Task: estimate the DFT-PBEsol result for AlMn3B4 [#47] (-1% isotropic strain within the (001) plane).
Answer: a-axis lattice constant 2.767 Å, lattice parameter b 2.888 Å, c lattice constant 8.164 Å, calculated density 5.982 g/cm3, average nearest-neighbor distance 1.945 Å and minimum first-shell distance around B 1.722 Å

Task: estimate the DFT-r2SCAN result for AgTiF6 [#2].
Answer: a-axis lattice constant 5.046 Å, c lattice constant 5.501 Å, calculated density 4.101 g/cm3 and average nearest-neighbor distance 1.904 Å
Experimentally, it has a = 5.16, b = 5.161, c = 5.675 Å (powder, on the paper's own axes).

Task: estimate the r2SCAN+D3(BJ) result for GaAlIn2Se6 [#160] ([11-20] axis strained uniaxially by -1.5%).
Answer: a-axis lattice constant 3.916 Å, c lattice constant 57.53 Å, calculated density 5.269 g/cm3, average nearest-neighbor distance 2.482 Å, minimum first-shell distance around Ga 2.340 Å and first-shell Ga bond distance (max.) 2.491 Å

Task: estimate the DFT-PBEsol result for Pt2Co9Fe [#156] (+3% isotropic strain within the (11-20) plane).
Answer: a-axis lattice constant 2.609 Å, c lattice constant 25.04 Å, calculated density 11.27 g/cm3, average nearest-neighbor distance 2.470 Å, minimum first-shell distance around Fe 2.514 Å and first-shell Fe bond distance (max.) 2.721 Å

Q: What does DFT-PBEsol give for Ni4PtPd2Mn [#123]?
A: The a-axis lattice constant is 3.721 Å, the c lattice constant is 7.181 Å, the calculated density is 11.65 g/cm3 and the average nearest-neighbor distance is 2.577 Å.

Task: estimate the DFT-r2SCAN result for GaIn3PdSr [#8].
Answer: a-axis lattice constant 16.95 Å, lattice parameter b 4.545 Å, c lattice constant 7.306 Å, calculated density 7.179 g/cm3, average nearest-neighbor distance 2.817 Å and cell angle beta (conventional cell) 90.51 deg

Task: estimate the DFT-r2SCAN result for MoW [#35] (+1% isotropic strain within the (001) plane).
Answer: a-axis lattice constant 3.193 Å, lattice parameter b 4.525 Å, c lattice constant 17.73 Å, calculated density 14.50 g/cm3, average nearest-neighbor distance 2.730 Å and minimum first-shell distance around W 2.728 Å

Task: estimate the DFT-r2SCAN result for Ag3Rh2 [#166] (external pressure of 4 GPa).
Answer: a-axis lattice constant 2.771 Å, c lattice constant 34.66 Å, calculated density 11.44 g/cm3, average nearest-neighbor distance 2.707 Å and ⟨dNN⟩ (Ag site, 12-fold coordination) 2.822 Å

Q: What does DFT-HSE06 give for YLaO2Te [#107] (-1.6% isotropic strain within the (001) plane)?
A: The a-axis lattice constant is 3.948 Å, the c lattice constant is 12.97 Å, the calculated density is 6.364 g/cm3, the average nearest-neighbor distance is 2.504 Å, the minimum first-shell distance around Te is 3.462 Å and the first-shell Te bond distance (max.) is 4.439 Å.

Q: What does DFT-HSE06 give for Bi2WO6 [Aea2]?
A: The a-axis lattice constant is 5.491 Å, the lattice parameter b is 16.69 Å, the c lattice constant is 5.545 Å, the calculated density is 9.123 g/cm3, the average nearest-neighbor distance is 1.962 Å and the minimum first-shell distance around O is 1.781 Å.
As measured, Bi2WO6 (Aea2) has a = 5.461 Å (nanostructure, powder XRD, on the paper's own axes). As measured, Bi2WO6 (Pca21) has a density of 9.5 g/cm³.

Q: What does DFT-PBEsol give for Pu4As3P [Pm-3m]?
A: The a-axis lattice constant is 5.718 Å, the calculated density is 10.94 g/cm3 and the average nearest-neighbor distance is 2.859 Å.

Q: What does DFT-r2SCAN give for Cd2ZnCo2La4 [#6] (+3% isotropic strain within the (001) plane)?
A: The a-axis lattice constant is 7.774 Å, the lattice parameter b is 3.972 Å, the c lattice constant is 7.948 Å, the calculated density is 6.965 g/cm3, the average nearest-neighbor distance is 2.790 Å and the minimum first-shell distance around Cd is 3.000 Å.

Q: What does HSE06+D3 give for C7H6P2 [#4]?
A: The a-axis lattice constant is 8.172 Å, the lattice parameter b is 5.949 Å, the c lattice constant is 8.559 Å, the calculated density is 1.368 g/cm3, the average nearest-neighbor distance is 1.210 Å and the cell angle beta (conventional cell) is 117.5 deg.

Q: What does DFT-r2SCAN give for Nb4TaHfB8 [#12] (+2.25% isotropic strain within the (001) plane)?
A: The a-axis lattice constant is 4.684 Å, the lattice parameter b is 14.43 Å, the c lattice constant is 4.544 Å, the calculated density is 8.854 g/cm3, the average nearest-neighbor distance is 2.096 Å and the minimum first-shell distance around Ta is 2.455 Å.

Q: What does DFT-r2SCAN give for mu-Co6Nb7 (external pressure of 16 GPa)?
A: The a-axis lattice constant is 4.847 Å, the c lattice constant is 25.34 Å, the calculated density is 9.700 g/cm3, the average nearest-neighbor distance is 2.474 Å, the minimum first-shell distance around Nb is 2.447 Å and the first-shell Nb bond distance (max.) is 3.075 Å.

Q: What does DFT-HSE06 give for TiAl2BaO6 [#148] (R-3 chemical order, 67% hetero-pairs)?
A: The a-axis lattice constant is 4.971 Å, the c lattice constant is 18.75 Å, the calculated density is 4.160 g/cm3 and the average nearest-neighbor distance is 1.965 Å.

Task: estimate the DFT-HSE06 result for alpha-niobium dioxide [#88].
Answer: a-axis lattice constant 13.71 Å, c lattice constant 5.936 Å, calculated density 5.946 g/cm3, average nearest-neighbor distance 1.947 Å, minimum first-shell distance around Nb 1.913 Å and first-shell Nb bond distance (max.) 2.166 Å
Experiment gives it a = 13.71, c = 5.985 Å (tetragonal, distorted rutile superstructure, X-ray diffraction) and a density of 5.9 g/cm³ (single crystal, 293 K).

Q: What does DFT-r2SCAN give for IrCo3Ge4 [#12]?
A: The a-axis lattice constant is 11.76 Å, the lattice parameter b is 3.734 Å, the c lattice constant is 5.077 Å, the calculated density is 9.946 g/cm3, the average nearest-neighbor distance is 2.399 Å and the cell angle beta (conventional cell) is 98.79 deg.

Q: What does DFT-r2SCAN give for AgCo3Ti8 [#123]?
A: The a-axis lattice constant is 2.987 Å, the c lattice constant is 20.31 Å, the calculated density is 6.119 g/cm3 and the average nearest-neighbor distance is 2.650 Å.

Task: estimate the DFT-r2SCAN result for Cu4Ni8Nb3Ta [#42] (external pressure of 10 GPa).
Answer: a-axis lattice constant 8.480 Å, lattice parameter b 10.27 Å, c lattice constant 8.723 Å, calculated density 10.35 g/cm3, average nearest-neighbor distance 2.462 Å and minimum first-shell distance around Ni 2.445 Å

Task: estimate the DFT-PBEsol result for PtCoBa2N [#123] (external pressure of 6 GPa).
Answer: a-axis lattice constant 5.437 Å, c lattice constant 3.435 Å, calculated density 8.876 g/cm3, average nearest-neighbor distance 2.417 Å, minimum first-shell distance around Co 1.717 Å and first-shell Co bond distance (max.) 1.717 Å

Q: What does HSE06+D3 give for CH7P7O4 [#7]?
A: The a-axis lattice constant is 3.755 Å, the lattice parameter b is 8.754 Å, the c lattice constant is 17.23 Å, the calculated density is 1.774 g/cm3, the average nearest-neighbor distance is 1.480 Å and the cell angle beta (conventional cell) is 97.48 deg.

Task: estimate the DFT-HSE06 result for AlIn5P6 [#6] (+0.75% isotropic strain within the (010) plane).
Answer: a-axis lattice constant 7.187 Å, lattice parameter b 4.099 Å, c lattice constant 10.16 Å, calculated density 4.364 g/cm3, average nearest-neighbor distance 2.496 Å and minimum first-shell distance around In 2.534 Å

Task: estimate the r2SCAN+D3(BJ) result for C3H5AuClN [#11] (external pressure of 2 GPa).
Answer: a-axis lattice constant 4.057 Å, lattice parameter b 5.933 Å, calculated density 4.056 g/cm3, average nearest-neighbor distance 1.284 Å, minimum first-shell distance around H 1.086 Å and first-shell H bond distance (max.) 1.092 Å
Experiment gives C3H5AuClN (P21/m) a = 4.463, b = 6.301, c = 10.063 Å (single crystal, 203 K, single-crystal X-ray diffraction, on the paper's own axes).

Q: What does DFT-HSE06 give for SnTiCa2PN3 [#6] (+1.2% isotropic strain within the (001) plane)?
A: The a-axis lattice constant is 6.229 Å, the lattice parameter b is 3.328 Å, the c lattice constant is 6.215 Å, the calculated density is 4.417 g/cm3, the average nearest-neighbor distance is 2.188 Å and the minimum first-shell distance around Ca is 2.404 Å.

Task: estimate the HSE06+D3 result for bismuth diselenide (BiSe2) [#12] ([010] axis strained uniaxially by -2.4%).
Answer: a-axis lattice constant 16.80 Å, lattice parameter b 4.058 Å, c lattice constant 12.23 Å, calculated density 7.391 g/cm3, average nearest-neighbor distance 2.589 Å and minimum first-shell distance around Bi 2.708 Å

Q: What does DFT-HSE06 give for VCrRbCl6 [#163] (+1% isotropic strain within the (0001) plane)?
A: The a-axis lattice constant is 6.381 Å, the c lattice constant is 14.73 Å, the calculated density is 2.564 g/cm3, the average nearest-neighbor distance is 2.486 Å, the minimum first-shell distance around Cl is 2.366 Å and the first-shell Cl bond distance (max.) is 2.500 Å.

Task: estimate the r2SCAN+D3(BJ) result for C2H5N3O3 [Cc] (at 3 GPa).
Answer: a-axis lattice constant 9.280 Å, lattice parameter b 3.315 Å, c lattice constant 12.39 Å, calculated density 2.088 g/cm3, average nearest-neighbor distance 1.088 Å and minimum first-shell distance around O 1.025 Å
When C2H5N3O3 (Cc) is measured, a = 9.397, b = 3.673, c = 12.751 Å (single crystal, 77 K, single-crystal X-ray diffraction, on the paper's own axes).

Task: estimate the HSE06+D3 result for C3H3N7S3 [#2] (external pressure of 4.5 GPa).
Answer: a-axis lattice constant 4.972 Å, lattice parameter b 8.592 Å, c lattice constant 9.435 Å, calculated density 2.127 g/cm3, average nearest-neighbor distance 1.289 Å and minimum first-shell distance around H 1.032 Å

Q: What does r2SCAN+D3(BJ) give for SnIrTe4 [#10]?
A: The a-axis lattice constant is 5.521 Å, the lattice parameter b is 4.078 Å, the c lattice constant is 7.247 Å, the calculated density is 8.363 g/cm3, the average nearest-neighbor distance is 2.712 Å and the cell angle beta (conventional cell) is 91.77 deg.

Q: What does DFT-r2SCAN give for Al3NiPt2Hf3 [#189] ([0001] axis strained uniaxially by +0.8%)?
A: The a-axis lattice constant is 7.027 Å, the c lattice constant is 3.532 Å, the calculated density is 11.71 g/cm3, the average nearest-neighbor distance is 2.624 Å, the minimum first-shell distance around Hf is 2.784 Å and the first-shell Hf bond distance (max.) is 3.080 Å.

Q: What does r2SCAN+D3(BJ) give for C15H10O2 [#2]?
A: The a-axis lattice constant is 3.755 Å, the lattice parameter b is 9.293 Å, the c lattice constant is 14.74 Å, the calculated density is 1.480 g/cm3 and the average nearest-neighbor distance is 1.148 Å.
In experiments on it, a = 3.89, b = 9.384, c = 14.852 Å (single crystal, 296 K, single-crystal X-ray diffraction, on the paper's own axes).